Task: estimate the r²SCAN result for monoclinic SrBiO3 (+1.5% (010) biaxial strain).
Answer: atomic volume 15.8 Å³ per atom
When unstrained SrBiO3 (P21/c) is measured, the volume is 15.38 Å³/atom (diffraction).

Q: What does BEEF-vdW give for the nickel germanide NiGe (space group #198)?
A: The atomic volume is 13.4 Å³ per atom.
Experimentally, NiGe (Pnma) has a volume of 13.40 Å³/atom (diffraction).

Task: estimate the rev-vdW-DF2 result for SnZnGe2O6 (space group #146).
Answer: atomic volume 13.8 Å³ per atom

Q: What does GGA-PBEsol give for the chromium manganese arsenide CrMnAs2 (space group #31) (-0.5% (100) biaxial strain)?
A: The atomic volume is 13.7 Å³ per atom.

Task: estimate the OFR2 result for Ti3Fe2Pd intermetallic (space group #123).
Answer: atomic volume 13.4 Å³ per atom

Task: estimate the HSE06+D3 result for C10H14MgN4O8 (space group #2).
Answer: atomic volume 9.2 Å³ per atom
Experiment gives it a volume of 9.69 Å³/atom (293 K, diffraction).

Task: estimate the GFN1-xTB (tight binding) result for Cu2MgCl4 (space group Aem2) (at 1 GPa).
Answer: atomic volume 21.7 Å³ per atom

Q: What does HISS+SOC give for V5Pb (space group Cmmm)?
A: The atomic volume is 14.5 Å³ per atom.

Task: estimate the TM result for Cs2HfF4Cl2 (space group #12) (remark: doubtful: it relaxed to a cell whose proportions differ from the given one's by over 8%).
Answer: atomic volume 23.1 Å³ per atom

Q: What does SG4 give for Cs2NiTeO6 (space group P-3m1)?
A: The atomic volume is 18.4 Å³ per atom.

Task: estimate the r²SCAN result for beta-MoSi2 (space group #180) (under uniaxial strain of +1.5% in the [0001] direction).
Answer: atomic volume 13.4 Å³ per atom
Measurements on unstrained MoSi2 (I4/mmm) find a volume of 13.42 Å³/atom (diffraction).

Task: estimate the r²SCAN result for Mg2TiSiN4 (space group Pmn21) (+1.5% biaxial strain in the (001) plane).
Answer: atomic volume 11.6 Å³ per atom

Task: estimate the PET-OMat-S (machine-learned potential) result for the iron indium nitride Fe7InN2 (space group #225) (+1.5% (001) biaxial strain).
Answer: atomic volume 11.5 Å³ per atom

Q: What does GGA-PBEsol give for ordered Mg0.25Hg0.5Zn0.25Te (space group #160) (R3m ordered phase, 30% dissimilar pairs)?
A: The atomic volume is 32.6 Å³ per atom.

Q: What does HSE give for the palladium telluride Pd2Te (space group #194)?
A: The atomic volume is 19.3 Å³ per atom.

Task: estimate the GGA-PBEsol result for the sodium bismuth titanium oxide NaBiTi2O6 (space group #15).
Answer: atomic volume 15.3 Å³ per atom